First-principles data

When CoNi2Si6 (Immm) (at 5 GPa) is calculated with MACE-MPA-0 (machine-learned potential), the volume per atom is 12.9 Å^3/atom.

We ran CHGNet 0.3.0 (machine-learned potential) on monoclinic ordered Sn₀.₂₅Si₀.₇₅O₂ (P2/m) (+1.8% shear strain between [010] and [100]) and found that its strain energy is 1.204 meV/atom and its σ_shear is 2.410 GPa.

When cubic MgZnAl₄O₈ (F4̄3m) is calculated with DFT-PBE, the ΔH_f is -2.81 eV/atom.

We ran HSE06@PBE on rhombohedral PbGePAs (R3m) and found that its theoretical smallest valence-to-conduction band gap at the same k-point is 1.003 eV.

We ran DFT-PBEsol on rhombohedral HfNb₃N₄ (R3̄m) and found that its lattice constant a is 3.114 Å, its cell length c is 30.55 Å, its calculated density is 9.964 g/cm^3 and its mean nearest-neighbour (NN) spacing is 2.197 Å.

We ran GFN1-xTB (tight binding) on W2Mo2S5Se3 (Cm) (+2.25% shear strain between [001] and [010]) and found that its harmonic mean of the directional hole effective masses is 1.013 m0, its strain energy is 1.929 meV/atom and its σ_shear is 1.529 GPa.

When orthorhombic ordered Zr₀.₅Ti₀.₅Si (Pmmn) is calculated with PET-OMAD-S (machine-learned potential) (remark: without LO-TO splitting), the highest optical phonon frequency at Γ is 398 cm⁻¹.

We ran PBE0@PBE on antifluorite sodium monosulfide (Fm3̄m) and found that its theoretical smallest valence-to-conduction band gap at the same k-point is 4.085 eV.

We ran DFT-PBEsol on orthorhombic ZnB₄Ge (Pmmm) (on the lattice of ZnB4Pb) and found that its DOS near E_F (about ±0.2 eV) is 0.279 states/eV per atom.

We ran DFT-PBEsol on Cd2SSe (P3m1) and found that its lattice constant a is 4.215 Å, its cell length c is 6.884 Å, its calculated density is 5.265 g/cm^3 and its mean nearest-neighbour (NN) spacing is 2.555 Å.

When trigonal GaAl₂PAs₂ (P3m1) (-1.5% uniaxial strain along [0001]) is calculated with DFT-PBE, the theoretical smallest valence-to-conduction band gap at the same k-point is 1.297 eV.

When cubic SrTiO3 (Pm-3m) is calculated with PW91, the theoretical bandgap energy is 1.82 eV. Measurements on it find a band gap of 3.26 eV (an indirect gap, at a low temperature, by optical absorption, on a single crystal).

When hexagonal CoAg (P6̄m2) (on the lattice of CoCu) is calculated with DFT-PBEsol, the magnetic moment per atom is 0.75 μ_B/atom.

We ran DFT-PBEsol on trigonal CoRhAsBi (P3m1) and found that its theoretical bandgap energy is 0.00 eV.

We ran LAK on HfAgGe (P-62m) (at 2 GPa) and found that its DOS near E_F (about ±0.2 eV) is 0.659 states/eV per atom.

We ran TASK on monoclinic AsSb₃Se₃Te₃ (Cm) (at 6 GPa) (remark: doubtful: so small a gap may close between the k-points) and found that its theoretical bandgap energy is 0.02 eV.

When tetragonal Hf₃VCN₃ (I4mm) is calculated with PET-OMat-S (machine-learned potential), the volume per atom is 11.4 Å^3/atom.

When orthorhombic Ba₂TiSnO₆ (Pmm2) (-1.2% biaxial strain in the (100) plane) is calculated with GLLB-SC, the theoretical smallest valence-to-conduction band gap at the same k-point is 4.250 eV.

We ran revTPSS on hexagonal MnBi (manganese bismuthide) (P6₃/mmc) (-1.5% biaxial strain in the (11-20) plane) and found that its magnetic moment per atom is 1.67 μ_B/atom. Experiment gives MnBi (P63/mmc) a net moment of 2.05 μB/atom (at 5 K, by magnetometry, on a single crystal).

We ran non-SCC DFTB (tight binding) on low cristobalite (silicon(IV) oxide) (-2% uniaxial strain along [001]) and found that its strain energy is 0.617 meV/atom and its uniaxial stress (tension positive) is -0.730 GPa.

When tetragonal Cd₂ZnTe₃ (I4̄m2) (-2% biaxial strain in the (001) plane) is calculated with Stillinger-Weber (force field), the strain energy is 5.712 meV/atom and the mean in-plane stress σ_∥ (positive = tensile) is -1.442 GPa.

When tetragonal Ge₂SiN₄ (I4̄2d) (-1.5% uniaxial strain along [100]) is calculated with DFT-PBEsol, the theoretical smallest valence-to-conduction band gap at the same k-point is 2.510 eV.

When monoclinic ordered Sc₀.₈₇₅In₀.₁₂₅N (P2/m) (+3% biaxial strain in the (001) plane, other dimensions held) is calculated with DFT-PBE, the mean nearest-neighbour (NN) spacing is 2.293 Å, the shortest N–neighbor distance in the first coordination shell is 2.251 Å and the largest N–ligand distance in the first coordination shell is 2.398 Å.

When orthorhombic Y₃TaO₇ (Cmme) is calculated with WC (remark: doubtful: it includes the strain energy of another functional's geometry), the ΔH_f is -3.27 eV/atom.

When Pb2SnTiO6 (P4mm) (-4.5% biaxial strain in the (001) plane) is calculated with DFT-PBEsol, the strain energy is 19.81 meV/atom and the mean in-plane stress σ_∥ (positive = tensile) is -3.369 GPa.

We ran PET-MAD-S 1.6 (machine-learned potential) on monoclinic ordered Zr₁.₅Ti₀.₅N (Pm) (-1.2% biaxial strain in the (010) plane) and found that its volume per atom is 14.9 Å^3/atom.

When trigonal HfZrS₃Se (P3m1) (+2% uniaxial strain along [0001], other dimensions held) is calculated with PBE+D3(BJ) (remark: without LO-TO splitting), the highest optical phonon frequency at Γ is 330 cm⁻¹.

We ran LDA (VWN) on cubic AuZn₃ (Pm3̄m) (on the lattice of AuCu3) and found that its theoretical bandgap energy is 0.00 eV. When unstrained AuZn3 (primitive cubic, Pm-3n) is measured, the band gap is 0 eV (a metal, no gap).

When wurtzite gallium(III) antimonide (P6₃mc) (at 2 GPa) is calculated with DFT-PBEsol, the volume per atom is 27.5 Å^3/atom.

When beta-HGaO2 (Pmn21) is calculated with DFT-PBEsol (remark: without LO-TO splitting), the highest optical phonon frequency at Γ is 2232 cm⁻¹.

We ran DFT-r2SCAN on orthorhombic ordered ScGa₀.₅Al₀.₅ (Cmmm) (on the lattice of Ti2GaAl) and found that its DOS near E_F (about ±0.2 eV) is 0.712 states/eV per atom and its mean Fermi velocity ⟨v_F⟩ is 3.550 10⁵ m/s.

When KLaTi2O6 (Pmm2) is calculated with DFT-PBEsol (remark: doubtful), the harmonic mean of the directional hole effective masses is 1.185 m0.